DFT results

| Compound | Symmetry | System | Method | Remark | Result | experiment |
|---|---|---|---|---|---|---|
| Li3SrInTe4 | P-43m | - | PBE | without LO-TO splitting | maximum zone-center phonon frequency (no LO-TO splitting) 333 cm^-1 | - |
| TiReSe4 | P-6m2 | - | rev-vdW-DF2 | - | formation energy from the elements -0.6 eV atom⁻¹ | - |
| LiNb2AgO6 | R32 | - | PBE | doubtful: it includes the strain energy of another functional's geometry | formation energy from the elements -2.2 eV atom⁻¹ | - |
| PbZnS2 | P-6m2 | - | rev-vdW-DF2 | - | formation energy from the elements -0.5 eV atom⁻¹ | - |
| NaCl-type lithium bromide | - | at 1 GPa | TPSS | - | average electron effective mass 0.34 m_e | - |
| HfMoCo4 | F-43m | - | PET-OMat-S (machine-learned potential) | - | softest optical mode frequency at q = 0 (negative if unstable) 29.75 cm^-1 | - |
| FeCoPdCu | Pmmm | +1.5% biaxial strain in the (001) plane | PBEsol | - | d_max from Pd to its first coordination shell 2.632 angstrom; strain component in the direction normal to (001) -1.614 % | - |
| CdMnCl4 | - | 2D slab, -2% uniaxial strain in its plane, at right angles to a shortest lattice vector | HSE06 | - | conduction band minimum below the vacuum level 3.1 eV | - |
| In2GaAs3 | P3m1 | P3m1 order with 17% unlike pairs | PBE0 | doubtful: the cells may be in different spin or electronic states, so their differences needn't come from the stated change | theoretical energy gap 0.8 eV | - |
| As2Sb2Se3Te3 | - | 2D slab | PBE | doubtful | ionization potential 5.1 eV | - |
| Cd3S2Se | Cm | -2.25% biaxial strain in the (100) plane | PW91 | - | average electron effective mass 0.10 m_e | - |
| HfNbCN | R3m | - | PBEsol | - | DOS within ~0.2 eV of E_F 0.323 states/eV per atom; mean Fermi speed 6.813 10⁵ m/s; polarization-averaged intraband plasma energy 6.485 eV; ħω_p,ab 7.065 eV; intraband plasma frequency ω_p (E ∥ c) 5.133 eV; ρ × λ (directional average) 8.978 10⁻¹⁶ Ω m² | - |
| MgAu | R-3m | - | PBEsol | - | D_calc 9.934 g/cm^3; mean nearest-neighbor separation 2.789 angstrom; lattice parameter a 3.195 angstrom; unit-cell edge length c 12.55 angstrom; average distance from the Au site to its 12 nearest neighbors 2.992 angstrom | - |
| Sn2SiGeO8 | Immm | +3% biaxial strain in the (001) plane | r2SCAN | - | m_h* (harmonic average over directions) 1.455 m_e | - |
| B6N5Sb | Cm | - | GFN1-xTB (tight binding) | without LO-TO splitting | maximum zone-center phonon frequency (no LO-TO splitting) 1060 cm^-1 | - |
| PbGeF8 | C2/m | on the lattice of SnGeF8 | PBE+D3(BJ) | - | mean nearest-neighbor separation 1.887 angstrom; average distance from the Pb site to its 6 nearest neighbors 2.055 angstrom | - |
| HfTiGe2 | Pmmn | - | PBE | - | formation energy from the elements -0.5 eV atom⁻¹ | - |
| iridium ditelluride (IrTe2) | P-3m1 | -1.5% biaxial strain in the (11-20) plane | r2SCAN+D3(BJ) | - | lattice parameter a 3.906 angstrom; unit-cell edge length c 5.328 angstrom; D_calc 10.41 g/cm^3; mean nearest-neighbor separation 2.646 angstrom; shortest Te–X distance (X in the first shell) 2.646 angstrom; d_max from Te to its first coordination shell 2.650 angstrom | unstrained IrTe2 (P-3m1): density 10.3 g/cm³ (X-ray density); unstrained IrTe2 (shuangfengite, P-3m1): a = 3.933, c = 5.39 Å |
| hcp rhenium | P6_3/mmc | +1.5% biaxial strain in the (0001) plane | r2SCAN | - | DOS within ~0.2 eV of E_F 0.829 states/eV per atom; strain energy per atom 15.14 meV/atom; average in-plane stress (tensile positive) 10.21 GPa | - |
| GaAl3N4 | Cm | - | r2SCAN | - | theoretical direct band gap 4.130 eV | Al0.75Ga0.25N (alloy, wurtzite, P63mc): band gap 5.25 eV (film, 300 K, deep-UV photoluminescence) |
| In2NP | P-3m1 | - | rev-vdW-DF2 | - | formation energy from the elements 0.4 eV atom⁻¹ | - |
| iron palladium (FePd) | R-3m | - | EAM (force field) | - | volume per atom 13 Å3/atom | - |
| Ba2TiSnO6 | Fm-3m | - | SevenNet-l3i5 (machine-learned potential) | - | B_0 150 GPa | - |
| Sr2ZrHfO6 | Amm2 | - | GW (G0W0 from PBE) | - | theoretical energy gap 5.1 eV | - |
| rutile TiO2 | P42/mnm | +2.4% biaxial strain in the (100) plane, other dimensions held | PBEsol | - | mean nearest-neighbor separation 1.973 angstrom; shortest O–X distance (X in the first shell) 1.973 angstrom; d_max from O to its first coordination shell 2.014 angstrom | - |
| Ga4NPAs2 | I-4 | +2% biaxial strain in the (001) plane | PBEsol | - | theoretical direct band gap 0.220 eV | - |
| WMoO6 | - | 2D slab | HSE06 | doubtful | conduction band minimum below the vacuum level 7.0 eV | - |
| In2PSb | P3m1 | - | LDA | - | formation energy from the elements -0.1 eV atom⁻¹ | - |
| Hf2CAl | Imm2 | - | LDA | - | DOS within ~0.2 eV of E_F 0.609 states/eV per atom; mean Fermi speed 2.875 10⁵ m/s | - |
| PtZnSeTe | P4/mmm | +2.4% uniaxial strain along [110] | LDA | - | DOS within ~0.2 eV of E_F 0.368 states/eV per atom; mean Fermi speed 9.253 10⁵ m/s | - |
| bismuth (Bi) | P6_3/mmc | - | PET-MAD-S 1.6 (machine-learned potential) | doubtful | relative energy E_rel (reference: Pmma structure) 213.3 meV/atom | - |
| CuGaSSe | - | 2D slab | PBE | - | softest optical mode frequency at q = 0 (negative if unstable) -32.51 cm^-1 | - |